Calculated properties

## Fe2O(PO4) (C2/c)
r²SCAN+U results
volume per atom: 11.2 Å3/atom
expt.: volume 11.10 Å³/atom (diffraction)

## BiS2 (P21, no. 4)
r²SCAN+rVV10 results
volume per atom: 24.0 Å3/atom

## C4H5CdN3O6 (P21/c, no. 14)
r²SCAN+rVV10 results
volume per atom: 10.2 Å3/atom
expt.: volume 10.47 Å³/atom (298 K, diffraction)

## CN3Ti4 (R-3m, no. 166)
r2SCAN results
volume per atom: 9.6 Å3/atom